Computed values

Within r2SCAN+SOC, orthorhombic AlFe (Imma) is found to have an average DOS within approximately ±0.2 eV of the Fermi level of 0.571 states/eV per atom, a maximum spin magnetic moment on a single atom of 2.378 Bohr magnetons and a maximum absolute local orbital moment of 0.054 Bohr magnetons. Experiment gives AlFe (Pm-3m) an ordered moment of 0 μB (for Fe).

Within r2SCAN+D3(BJ), GaCl2I (P-1) (at 1 GPa) is found to have a lowest zone-center optical phonon frequency (negative if imaginary) of 40.41 cm-1.

Within HSE12, tetragonal In₄GeS₃ (I4/mmm) (+1% uniaxial strain along [100]) is found to have a calculated E_gap of 0.0 eV.

Within HISS, triclinic V₂Zn₃O₈ (P-1) is found to have a V/N of 12 Å³ per atom.

Within MACE-MPA-0 (machine-learned potential), Heusler AlPd₂Zr (remark: without LO-TO splitting) is found to have a maximum zone-center phonon frequency (no LO-TO splitting) of 219 cm-1.

monoclinic Sn₂Cd₂Mg₂Se₅S (Cm) was studied in DFT-HSE06, where its ρ_calc equals 5.589 g/cc, its avg. NN distance r_NN equals 2.784 angstrom, its lattice parameter along the a axis equals 21.05 angstrom, its lattice parameter b equals 4.023 angstrom, its cell parameter along the c axis equals 6.971 angstrom and its interaxial angle β in the conventional cell equals 109.3 degrees.

Within PET-OMat-S (machine-learned potential), cubic Ag₃CrS₄ (P-43m) (remark: without LO-TO splitting) is found to have a maximum zone-center phonon frequency (no LO-TO splitting) of 375 cm-1.

Within DFT-PBEsol, Ga4Al3N7 (R3m) (remark: without LO-TO splitting) is found to have a maximum zone-center phonon frequency (no LO-TO splitting) of 812 cm-1.